First-principles data

## monoclinic As2 In3 P1 in Cm, monoclinic
DFT-r2SCAN results
computed largest E_g near the Fermi energy: 0.400 eV
computed gap between the highest occupied and lowest unoccupied levels: 0.400 eV
experimental value: As2 In3 P1 (alloy, F-43m): band gap = 0.7 eV (0 K, transmission edge and photoluminescence)

## BaAuZnGa2 in I-4m2, (100) surface, 6.9 Å film
DFT-r2SCAN results
mean distance to the closest neighbouring atom: 2.739 angstrom
height difference between the highest and lowest nuclei in the film: 4.942 angstrom
shortest interatomic distance: 2.512 angstrom

## hexagonal rhenium(VI) oxide in P6/mmm, hexagonal, (10-10) face, 12.3 Å thin film
DFT-r2SCAN results
mean distance to the closest neighbouring atom: 1.952 angstrom
height difference between the highest and lowest nuclei in the film: 11.38 angstrom
shortest interatomic distance: 1.861 angstrom

## monoclinic Ge1 Si1 Zr1 in Pm, monoclinic
SevenNet-l3i5 (machine-learned potential) results
Debye characteristic temperature from elastic data: 399.3 K

## tetragonal C1 N1 Nb1 Ti1 in I4_1md, tetragonal
vdW-DF3-opt1 results
DOS within ~0.4 eV of E_F: 0.349 states/eV per atom

## In3GaSe4 in Cm, sheet, 2 layers
HISS+SOC results
computed direct gap E_g,dir: 2.150 eV
hole eff. mass (directional harmonic avg.): 6.543 m₀

## hexagonal As3 Ge1 Rh6 Sr1 in P-6m2, hexagonal, neutral Ge_{As}, 33-atom supercell
BEEF-vdW results
DOS within ~0.4 eV of E_F: 0.462 states/eV per atom

## PtPd8Sn2, (001) film, about 12 Å thick (on the ordered crystal's own axes), with Ni for the outermost Pd
DFT-r2SCAN results
DOS within ~0.2 eV of E_F: 0.622 states/eV per atom
degree of spin polarisation around E_F: -17.63 %
maximum atom-resolved spin moment: 1.242 μ_B

## orthorhombic F7 In1 Lu1 Sc1 in Immm, orthorhombic
SevenNet-0 (machine-learned potential) results
cell volume per atom: 15.8 Å³ per atom

## monoclinic ordered Bi2Te2Se0.5S0.5 in P2/m, monoclinic
r2SCAN+D3(BJ) results
bulk elastic modulus: 29 GPa

## trigonal N1 Ta1 V1 in P3m1, trigonal, Mo_{Ta}, 1 out of 9
DFT-r2SCAN results
substitutional energy: 0.96 eV

## pyrite-type zinc dioxide, (001) face, 4.9 Å thin film
WC results
ionization potential (IP): 5.37 eV